(110)-oriented ordered Hf₀.₂Zr₀.₈C surface (space group I4/mmm), 7.0-Å-thick slab | HISS | theoretical bandgap 0.00 eV
(110)-oriented Cu₈Ti surface (space group I4/mmm), 10.9-Å-thick slab | HSEsol | theoretical bandgap 0.00 eV
delta-gallium selenide (space group P6₃mc), 2D sheet, 3 layers thick | HSE06@PBE | theoretical bandgap 2.12 eV [lab value: GaSe (P63mc): band gap 2.3 eV (film, 3 layers, 77 K, scanning tunnelling spectroscopy)]
(010)-oriented Ag₃Au surface (space group C2/m), 7.2-Å-thick slab | HSE06 | theoretical bandgap 0.00 eV
Ti6CuGa2 (space group P-62m) | vdW-DF3-opt2 | theoretical bandgap 0.00 eV
FrOsF6 (space group R-3), (11-20) surface, 8.1 Å film | PBEsol | theoretical bandgap 1.31 eV
ordered In₀.₇₅Ga₀.₂₅N (space group I4̄2m) | HSE06 | theoretical bandgap 0.94 eV
Ir3Co2 (space group R-3m) | r2SCAN | theoretical bandgap 0.00 eV
Hf3Se4Te2 (space group C2/m), sheet, 1 layer | r²SCAN+D3(BJ) | theoretical bandgap 0.36 eV
Bi₂Co₂TaSc (space group Pmn2₁) | LDA | theoretical bandgap 0.75 eV
CoCuS₂, (112̄0) thin film, thickness: approx. 12 Å, indexing: ordered cell | r2SCAN | theoretical bandgap 0.41 eV
(110)-oriented CuSc₃O surface (space group Cmcm), 9.4-Å-thick slab | HSE06 | theoretical bandgap 0.00 eV
ZnPt₅Sc₂, (100) thin film, about 8 Å thick, orientation given in the ordered crystal's axes, with rhodium in place of the outermost platinum | HSE06 | theoretical bandgap 0.00 eV
Ta2Mo2CN (space group P-3m1), (10-10) surface, 13.4 Å film | HSE03+SOC | theoretical bandgap 0.00 eV
Nb2S (space group C2/m), (100) surface, 6.8 Å film | HSE06 | theoretical bandgap 0.00 eV
C14 V₂Ta | HSE06 | theoretical bandgap 0.00 eV [lab value: band gap 0 eV (C14, a metal, no gap)]
(112̄0)-oriented Co₂RuLa surface (space group R3m), 8.3-Å-thick slab | PBEsol | theoretical bandgap 0.00 eV
Pd₃Sc₂Y (space group P4/mmm) | r2SCAN | theoretical bandgap 0.00 eV
SrCaIr3Rh (space group R3m) | PBEsol+DMFT | theoretical bandgap 0.00 eV
BiMgS₂Br, (100) thin film, about 13 Å thick, orientation given in the ordered crystal's axes, with lanthanum in place of the outermost bismuth | WC | theoretical bandgap 1.80 eV
K2PdCd2Cl8 (space group C2/m) | B1WC | theoretical bandgap 3.26 eV
ScAsS₃ (space group P2₁/m) | HSE03 | theoretical bandgap 1.20 eV
MgPt2In, (100) film, about 8 Å thick ({110} on the underlying tetragonal axes), with Al for the outermost In | r2SCAN | theoretical bandgap 0.00 eV
(101)-oriented Y₂CaO₂ surface (space group I4/mmm), 11.3-Å-thick slab | PBEsol | theoretical bandgap 0.00 eV
bct tin (space group I4/mmm) | LDA | theoretical bandgap 0.00 eV [lab value: Sn (α): band gap 0.0 eV (0 K, direct)]
(010)-oriented GaZn₂Rh surface (space group P2₁/m), 4.1-Å-thick slab | r2SCAN | theoretical bandgap 0.00 eV
NiPt₃Fe₄ (space group P4/mmm) | HSE06 | theoretical bandgap 0.00 eV
LaMnTiGe2 (space group I-4m2) | r2SCAN (remark: doubtful) | theoretical bandgap 0.00 eV
Sc₈Si₄CN (space group Cmmm) | PBEsol | theoretical bandgap 0.00 eV
ordered Cs₀.₇₅Rb₀.₂₅Se₃ (space group P1) | HSEsol | theoretical bandgap 1.91 eV
(100)-oriented CoTa₂Si₂ surface (space group C2/m), 16.8-Å-thick slab | HSE06 | theoretical bandgap 0.00 eV
AlY, (001) thin film, ≈11-Å-thick layer | HSE06 | theoretical bandgap 0.00 eV